First-principles data

crystal  symmetry  system  functional  calculated smallest direct gap [eV]  expt.
(110)-oriented Pd₂Ba₃Ge₄ surface  C2/m  4.0 Å film  hybrid DFT (HSE06)  0.252  -
RaTe  Fm3̄m  -  DFT (r2SCAN)  2.472  -
AsP  P3m1  sheet, 1 layer  HSE06+D3(BJ)  2.952  bulk P0.5As0.5 (alloy, Cmce): band gap = 0.26 eV (absorption edge from polarised infrared reflection)
Zn₂HgO₃  Fdd2  -  hybrid DFT (HSE06)  0.927  -